DFT results

InNbO4 (space group P2/c) / r2SCAN / K0 182 GPa; vs experiment: bulk modulus = 179 GPa (powder, synchrotron X-ray diffraction under pressure)
BaSr2GaO4F (space group I4/mcm) / r2SCAN / K0 96 GPa
Al3TlTe5 (space group R32) / r2SCAN / K0 20 GPa
V5Nb3O20 (space group P4) / r2SCAN / K0 41 GPa
Be16BC7 (space group R3m) / r2SCAN / K0 192 GPa
dizirconium carbide (space group P4_2/mnm) / r2SCAN / K0 162 GPa
Ni7O10 (space group P2/m) / r2SCAN+U / K0 121 GPa
TiVB2 (space group Amm2) / PBEsol / K0 250 GPa
Pd3As2Se4 (space group C2/c) / r2SCAN+rVV10 / K0 55 GPa
Ti2Cu3Na6GeO12 (space group P-1) / r2SCAN+U / K0 107 GPa
Gd2MnAl3 (space group R-3m) / r2SCAN / K0 74 GPa
Rb2Mo3O10 (space group C2/c) / r2SCAN / K0 23 GPa
Rb2Fr2Se (space group R-3m) / r2SCAN / K0 4 GPa
BAsO3 (space group Pna2_1) / r2SCAN / K0 11 GPa
Zn2AgBO4 (space group I-42m) / r2SCAN / K0 165 GPa
Fe3CrSi4 (space group R3) / r2SCAN / K0 191 GPa